Crystal & Space group & System & experiment & Theory & Average volume per atom [Å³ per atom] \\
\hline
La$_{4}$Ga$_{2}$Pb$_{3}$Ge$_{3}$ & C2, monoclinic & - & - & DFT (r2SCAN) & 27.6 \\
Zn2Y & Fd-3m & - & - & DFT (PBEsol) & 18.3 \\
Li$_{4}$Hf$_{2}$ZnIn$_{5}$ & I4/mmm, tetragonal & - & - & HISS & 18.7 \\
Ge$_{7}$C$_{3}$ & Imm2, orthorhombic & - & - & DFT (r2SCAN) & 15.8 \\
ZrRu2Ge & Fm-3m & - & - & vdW-DF-C09 & 15.2 \\
Hf$_{3}$ZrCN$_{3}$ & P4/mmm, tetragonal & - & - & DFT (PBEsol) & 11.7 \\
Cu$_{3}$AgGe$_{2}$S$_{4}$Te$_{2}$ & P1, triclinic & - & - & DFT (PBEsol) & 21.3 \\
TiTaWAg & P4mm, tetragonal & - & - & DFT (PBEsol) & 16.5 \\
NiAuIn$_{4}$ & P4/mmm, tetragonal & - & - & WC & 21.5 \\
PbGeTe$_{4}$ & I422, tetragonal & (001) biaxial strain, ε = +1% & - & DFT (r2SCAN) & 31.7 \\
CdO & R3m & - & CdO (Fm-3m): volume 12.94 Å³/atom (diffraction) & DFT (r2SCAN) & 16.5 \\
MAX-phase V$_{2}$GaC & - & uniaxial [11-20] strain of +3.6% & - & hybrid DFT (HSE06) & 11.8 \\
SrInSiH & P3m1, trigonal & - & - & DFT (PBEsol) & 20.4 \\
Ti$_{3}$S$_{3}$Se$_{2}$Te & R3, rhombohedral & - & - & DFT (LDA) & 19.9 \\
IrCu$_{2}$ & Immm, orthorhombic & - & - & DFT (r2SCAN) & 12.6 \\
ZrSnC2 & P3m1 & - & - & SCAN+rVV10 & 16.2 \\
Ge$_{3}$Si & P-4m2, tetragonal & at 4 gigapascals & - & Tersoff (force field) & 21.0 \\
In$_{2}$GaBi$_{3}$ & I-4m2, tetragonal & - & - & DFT (PBEsol) & 35.8 \\
spinel Ge$_{3}$N$_{4}$ & - & uniaxial [001] strain of +2% & - & hybrid DFT (HSE06) & 9.9 \\
CaSc2Ni3 & P4/mmm & - & - & SevenNet-l3i5 (machine-learned potential) & 17.6 \\
SrPdAuAg & I-4m2, tetragonal & - & - & DFT (PBEsol) & 19.7 \\
dhcp Pd & - & - & Pd (Fm-3m): volume 14.75 Å³/atom (diffraction) & optB88-vdW & 15.5 \\
MnFe2Ru & I4/mmm & - & - & optPBE-vdW & 11.4 \\
Cu2HgSnTe4 & I-42m & - & - & r2SCAN+D3(BJ) & 29.7 \\